{"compound": "TaTiSiC3", "space_group": "P3m1, #156", "method": "r2SCAN", "density of states within about 0.2 eV of the Fermi level [states/eV per atom]": 0.476}
{"compound": "Ti3MoC3N", "space_group": "Amm2, #38", "method": "SevenNet-l3i5 (machine-learned potential)", "shear modulus (Hill average) [GPa]": 144.0, "Young's modulus (Hill average) [GPa]": 362.8, "Poisson's ratio (Hill average)": 0.260, "longitudinal speed of sound in a polycrystal [km/s]": 8.634, "transverse speed of sound in a polycrystal [km/s]": 4.920, "elastic Debye temperature [K]": 753.1}
{"compound": "orthorhombic copper germanate", "space_group": "Pmma, #51", "system": "-1.5% strain along [010], no Poisson relaxation", "method": "rVV10", "remark": "not the ground state; doubtful: the gap is so narrow that the bands may be crossed or inverted", "calculated band gap [eV]": 0.08, "experiment": "unstrained CuGeO3 (orthorhombic chain germanate, Pmma): band gap = 3.5 eV (optical absorption)"}
{"compound": "NiPtAu8", "space_group": "P4/m, #83", "method": "HSE06", "remark": "doubtful: the average over energy may be far from the value at the Fermi level itself, and can even change the other way", "density of states within about 0.4 eV of the Fermi level [states/eV per atom]": 0.350}
{"compound": "Sn3Si7", "space_group": "Imm2, #44", "method": "OFR2", "density of states within about 0.2 eV of the Fermi level [states/eV per atom]": 0.085}
{"compound": "Bi2VSbO8", "space_group": "I-4, #82", "method": "vdW-DF2", "mean electron effective mass [electron masses]": 1.37}
{"compound": "MgZnHg2S4", "space_group": "I-42m, #121", "method": "HISS", "calculated band gap [eV]": 2.32}
{"compound": "ScTi2Fe3", "space_group": "P4/mmm, #123", "method": "PET-OMat-S (machine-learned potential)", "volume [Å³ per atom]": 13.6}